Simulation summary

According to r2SCAN, lithium iron(II) phosphate (Pnma) has a net moment of 0.00 μB/atom. When it is measured, the saturation moment per atom is 0.6286 μB (orthorhombic olivine, single crystal, in a saturating field, 5 K, pulsed-field magnetization).

According to r2SCAN, 2H-aluminium nitride has a net moment of 0.00 μB/atom.

At the the learned potential PET-OMat (on structures that it relaxed and DFT didn't) level, lithium manganese(II) phosphate (Pna2₁) (ion: Li, by: vacancy) shows a migration barrier for Li by vacancies, by a learned potential of 0.51 eV and a migration barrier for Li by vacancies in all three directions, by a learned potential of 0.90 eV.

At the GW (G₀W₀@r2SCAN) level, ordered Ga₀.₂₅Al₀.₇₅N (I4̄2m) (start: r²SCAN) shows a calculated band gap of 5.28 eV. In experiments on Ga0.25Al0.75N (alloy, wurtzite, P63mc), the band gap is 5.25 eV (film, 300 K, deep-UV photoluminescence).

At the HSE06 level, RbPdF₃ (Pm3̄m) shows a band gap by HSE06 of 3.61 eV.

At the r2SCAN+rVV10 level, POF3 (P-3m1) shows a density of 2.48 g/cm³, an energy above competing phases of -19 meV/atom and a cohesive energy of 4.48 eV/atom. Measurements on POF3 (phase not stated) find a density of 1.7 g/cm³ (at the melting point).

At the r2SCAN level, Pb (Fm-3m) shows an energy of formation of 0.00 eV/atom.

At the r2SCAN level, ordered Mg₀.₇₅Zn₀.₂₅O (I4/mmm) shows a mean electron mass of 0.34 m_e.